We ran HSE06 on layered perovskite LiLaTiO4 (-0.75% (001) biaxial strain) and found that its theoretical energy gap is 3.94 eV.
When orthorhombic SnSi3 in Fmm2, #42 is calculated with PBE (remark: doubtful: so small a gap may close between the k-points), the theoretical energy gap is 0.06 eV.
We ran HSE06@PBE on orthorhombic ZrGeO4 in Cmmm, #65 and found that its theoretical energy gap is 3.23 eV.
When tetragonal HgBr in I4/mmm, #139 is calculated with r2SCAN+D3(BJ), the theoretical energy gap is 2.19 eV.
When orthorhombic Cd2NbC2 in Imm2, #44 is calculated with WC, the theoretical energy gap is 0.00 eV.
When delta-WN in P-6m2 (+1.6% uniaxial strain along [1-100]) is calculated with AM05, the theoretical energy gap is 0.00 eV.
We ran AM05 on vacancy-ordered double perovskite K2PtBr6 in Fm-3m, #225 (at the lattice parameters of K2PtCl6) and found that its theoretical energy gap is 0.55 eV.
When B3 AlAs (+2.4% [001] uniaxial strain) is calculated with PBE0@PBE, the theoretical energy gap is 2.69 eV. Experiment gives unstrained AlAs (zinc blende, F-43m) a band gap of 2.1 eV (photoresponse of surface barrier contact).
We ran PBEsol+D3 on orthorhombic Ag5CuSn2 in Pmm2, #25 (+0.5% [010] uniaxial strain) and found that its theoretical energy gap is 0.00 eV.
When rhombohedral LaYAl2O6 in R32, #155 is calculated with PBEsol, the theoretical energy gap is 4.48 eV.
When trigonal La2O2Se in P-3m1, #164 is calculated with GW (G0W0 from PBE), the theoretical energy gap is 3.70 eV.
We ran PBE on rutile HfO2 in P42/mnm and found that its theoretical energy gap is 3.98 eV. As measured, HfO2 (phase not stated) has a band gap of 5.6 eV (approximate, gate dielectric).
We ran HSE06@PBE on cubic Ga4AsP3 in P-43m, #215 (+2.4% [110] uniaxial strain) and found that its theoretical energy gap is 1.74 eV. Experiment gives GaP0.75As0.25 (alloy, F-43m) a band gap of 2.12 eV (300 K, indirect, single-crystal epitaxial film, optical measurement).
We ran PBEsol on tetragonal RbCuTiN2 in P-4m2, #115 (+3% [100] uniaxial strain) and found that its theoretical energy gap is 0.60 eV.
We ran revPBE on orthorhombic TaNbP2 in Imm2, #44 (+1.5% [010] uniaxial strain) and found that its theoretical energy gap is 0.00 eV.
We ran HSE06@PBE on a two-dimensional structure of W2SeTe3 and found that its theoretical energy gap is 1.68 eV.